DFT results

- ScCuAg (I4mm): r2SCAN meta-GGA shear modulus 43.1 GPa, Young's modulus E 114 GPa, Poisson's ratio (μ) 0.32, mass per unit volume 7.16 g cm⁻³, K 105 GPa, universal anisotropy factor A_U 1.5
- YMg5Ni (Cmcm): r2SCAN meta-GGA optical dielectric constant (real part, 633 nm) -15, Im(ε) at 633 nm 21
- C11H14ClNOS (P2_1): r2SCAN+rVV10 electron effective mass 3.50 m₀
- Rb4HgF7 (C2/m): r2SCAN meta-GGA formation energy per atom -2.4 eV atom⁻¹
- Nb2RhSi2 (P4/mbm): r2SCAN meta-GGA formation energy per atom -0.7 eV atom⁻¹
- TlBaMnCl5 (C2/c): HSE06 hybrid DFT calculated band gap E_g 5.4 eV
- Mg2PtCu3 (R-3m): r2SCAN meta-GGA spectral width of the hyperbolic regime 0.00 eV, absorptive part ε_2 of the interband dielectric function averaged from 800 to 2500 nm 60
- AgMnInTe3 (Cm): r2SCAN+rVV10 effective mass of electrons along the crystallographic b axis 0.17 m₀, electron effective mass along a direction 16° from [10−1] 0.26 m₀, electron effective mass along a direction 30° from [101] 0.38 m₀
- Sr4Ir2Zn3 (C2/m): r2SCAN meta-GGA spectral width of the hyperbolic regime 0.00 eV, absorptive part ε_2 of the interband dielectric function averaged from 800 to 2500 nm 32
- EuThSi2O7 (C2): r2SCAN shifted to the HSE06 gap index of refraction at 589 nm almost perpendicular to the ab-plane 1.75, real part of the refractive index for E ∥ b at 589 nm 1.83, refractive index at 589 nm in a direction 4° from the a axis 1.85
- Sr3Pd4Sn2 (C2/m): r2SCAN meta-GGA formation energy per atom -0.8 eV atom⁻¹
- C12H16Cl4N2Pd (C2/m): r2SCAN+rVV10 cell volume per atom 11 Å^3/atom [observed: volume 11.72 Å³/atom (173 K, diffraction)]
- Cs2KAu3As2 (R-3m): r2SCAN+rVV10 nearest-neighbour bond length d(Au–As) 2.49 Å, nearest-neighbour bond length d(Cs–As) 3.49 Å, nearest-neighbour bond length d(K–Au) 3.95 Å
- Mg2Co5P3 (Cmc2_1): r2SCAN meta-GGA average net Bader charge per Mg atom 1.65 e, average net Bader charge per Co atom -0.10 e, average net Bader charge per P atom -0.94 e
- Cu3Au2Zn2 (C2/m): r2SCAN meta-GGA absorption cross section per unit volume of a small sphere in water from 400 to 700 nm 27 μm²/μm³, absorption cross section per unit volume of a small sphere in water from 700 to 1350 nm 1.8 μm²/μm³
- ordered In0.5Al0.5N (Pna2_1): HSE06 hybrid DFT calculated band gap E_g 2.8 eV [observed: In0.5Al0.5N (alloy, wurtzite, P63mc): optical gap 2.56 eV (film, sputtered on sapphire, degenerate n-type 10^20-10^21 cm-3, Burstein-Moss shifted)]
- Na3Y2PuSe6 (C2/m): r2SCAN+rVV10 DOS effective mass m_d* of the conduction band 14 m₀, effective density of states for electrons at T = 300 K 1.3e+21 cm^-3, energy difference from the first conduction band to the next with the same spin 0.03 eV, valence band DOS mass 20 m₀, effective density of states in the valence band at 300 K 2.2e+21 cm^-3, valence-band separation E_v1 − E_v2 within the VBM spin channel 0.11 eV
- Nb4AuSnC2 (P-6m2): r2SCAN meta-GGA unscreened free-carrier plasma energy ħω_p 3.72 eV, smallest principal value of unscreened ħω_p 1.52 eV, position of the lowest plasmon resonance 17.60 eV, plasmonic quality factor −ε_1/ε_2 at 633 nm 0.11, solar-weighted absorptance of an optically thick sample 40 %, luminous transmittance T_lum for a 10 nm thin film 27 %
- Ag4AuO4 (I4/m): r2SCAN meta-GGA optical dielectric constant (real part, 633 nm) 7.9, Im(ε) at 633 nm 4.3
- RbNiPuSe3 (P2_1/m): r2SCAN+rVV10 ⟨V_Bader⟩(Rb) 27.7 Å3, ⟨V_Bader⟩(Ni) 13.7 Å3, ⟨V_Bader⟩(Pu) 20.4 Å3, ⟨V_Bader⟩(Se) 34.8 Å3
- α-lead(II) oxide (P4/nmm): r2SCAN+rVV10 VB1–VB2 splitting 1.48 eV
- V3Fe (Pm-3n): r2SCAN meta-GGA bulk modulus B_0 184 GPa
- AcBeUN3 (P21/m): r2SCAN meta-GGA abs(m_spin) on U (SOC) 1.21 μ_B
- Ti2VRh5 (Pbam): r2SCAN meta-GGA optical dielectric constant (real part, 633 nm) 10, Im(ε) at 633 nm 33
- Nb6IrGa (Pm-3): r2SCAN meta-GGA (remark: metallic, and in good metals electrons carry most of the heat) bulk-to-shear modulus ratio 2.19, longitudinal wave velocity 5.73 km/s, transverse speed of sound 3.05 km/s, v_m 3.41 km/s, T_D 394 K, minimum phonon thermal conductivity 0.99 W/mK
- Pb5I2F8 (R3m): r2SCAN+rVV10 VB1–VB2 splitting 0.00 eV
- TaVP4 (Cm): r2SCAN meta-GGA main component V_zz of the EFG tensor at Ta -10.3 ×10²¹ V/m², EFG asymmetry parameter η at the Ta site 0.84, modulus of the tantalum nuclear quadrupole coupling e²Qq/h 786 MHz, highest Ta NQR frequency 156 MHz, main component V_zz of the EFG tensor at V 3.26 ×10²¹ V/m², EFG asymmetry parameter η at the V site 0.88
- C16H12Cl2O4 (P-1): r2SCAN+rVV10 hole effective mass m_h* at 18° to the [1−10] axis 9.1 m₀, hole effective mass m_h* at 24° to the [110] axis 12 m₀, hole effective mass at 13° from the c axis 32 m₀
- K3Y2ScO6 (C2/m): r2SCAN shifted to the HSE06 gap refractive index n (λ → ∞) 1.81, clamped-ion dielectric permittivity ε(∞) 3.29, RI at 589 nm 1.84, optical anisotropy Δn in the long-wavelength limit 0.070, Δn(589 nm) 0.075, Abbe number V_d 42
- Ti2Ta4Nb5 (P-1): r2SCAN meta-GGA elastic modulus c45 3.2 GPa, elastic modulus c46 5.5 GPa, elastic modulus c56 -3.0 GPa
- K3P6N11 (P4_132): r2SCAN meta-GGA formation energy per atom -0.8 eV atom⁻¹
- tetragonal spinel MnV2O4 (I4_1/a): r2SCAN meta-GGA average manganese spin moment with its induced spin polarisation included 4.81 μ_B, average vanadium spin moment with its induced spin polarisation included 1.9 μ_B